First-principles data

| formula | space group | case | experimental value | method | calculated bandgap energy [eV] |
|---|---|---|---|---|---|
| Mn4SnSe2 | I4/mmm | - | - | hybrid DFT (HSE06) | 1.20 |
| Mo₅Te₇Se₃ | Cm | - | - | hybrid DFT (HSE06) | 1.16 |
| Cu₃ScSe₃ | R3̄ | - | - | DD-r2SCANH with spin-orbit coupling | 1.41 |
| Ba₂OsN₄ | C2/m | - | - | DFT (PBE) | 1.71 |
| S₂Br₂ | Aea2 | - | - | hybrid DFT (HSE06) | 2.59 |
| half-Heusler LiMgBi | F-43m | - | band gap 0.4 eV (antifluorite type) | HSE06 with spin-orbit coupling | 0.53 |
| BaSrHf₂O₆ | Imm2 | - | - | hybrid DFT (HSE06) | 5.49 |
| TiC | P6₃/mmc | spin polarisation off | - | DFT (r2SCAN) | 0.00 |
| CsP₃O₈ | P1 | - | - | DD-r2SCANH with spin-orbit coupling | 9.70 |
| Na₂CuV₂F₁₄ | C2 | - | - | r2SCAN+U+rVV10 | 0.86 |
| ThCr2Si2-type BaRu2As2 | I4/mmm | - | band gap 0 eV (metallic, no gap) | DFT (PBE) | 0.00 |
| vacancy-ordered double perovskite Rb₂PtBr₆ | - | - | - | hybrid DFT (HSE06) | 2.07 |
| Na₂Li₃CuO₄ | C2/m | - | - | DFT (r2SCAN) | 1.35 |
| CsInI2 | Amm2 | - | - | evGW0 | 3.97 |
| NaTl₃W₂O₈ | P3̄m1 | - | - | hybrid DFT (HSE06) | 4.46 |
| Na3VS4 | I-43m | - | Na3VS4 (P-421c): optical gap 2.1 eV (roughly, at an unstated temperature, by diffuse reflectance, on a powder) | DFT (r2SCAN) | 1.28 |